Rb24Pb7GeF48 (P1) by DFT (r2SCAN) => calculated band gap 1.14 eV
tetragonal Hg3BeSe4 (I-42m) by r2SCANh => calculated band gap 0.79 eV
cubic Mg3CdTe4 (P-43m) by HSEsol => calculated band gap 2.69 eV [observed: Mg3CdTe4 (alloy, F-43m): band gap = 2.8 eV (film)]
HoRh2Ge2 (I4/mmm) by DFT (r2SCAN) (remark: 4f levels left out) => calculated band gap 0.00 eV
Ag2CdSiTe2Se2 (C2) by hybrid DFT (HSE06) => calculated band gap 1.27 eV
orthorhombic BaCaPb (Pnma) by hybrid DFT (HSE06) => calculated band gap 0.60 eV
NbSeF9 (R3) by hybrid DFT (HSE06) => calculated band gap 7.05 eV
monoclinic SrCa(O2)2 (C2/m) by DFT (r2SCAN) => calculated band gap 3.62 eV
triclinic Mg3ZnCr8F48 (P-1) by r2SCAN+U+rVV10 => calculated band gap 0.81 eV
rhombohedral thorium nitride fluoride (R-3m), start: r²SCAN by GW (G₀W₀@r2SCAN) => calculated band gap 3.82 eV [observed: band gap = 3.0 eV (approximate experimental value)]
monoclinic AuTaO3 (C2/m) by hybrid DFT (HSE06) => calculated band gap 2.57 eV
mullite-type PrMn2O5 by hybrid DFT (HSE06) (remark: 4f levels left out) => calculated band gap 3.36 eV
trigonal calcium iodide (P-3m1) by HSE06+D3 => calculated band gap 4.36 eV [observed: band gap = 6.0 eV]
CaU2O6 (Immm) by hybrid DFT (HSE06) => calculated band gap 2.56 eV
Bi3PtGe6O18 (P1) by hybrid DFT (HSE06) => calculated band gap 2.66 eV
corundum-type Mg4Nb2O9 by DD-RSH-CAM with spin-orbit coupling => calculated band gap 6.80 eV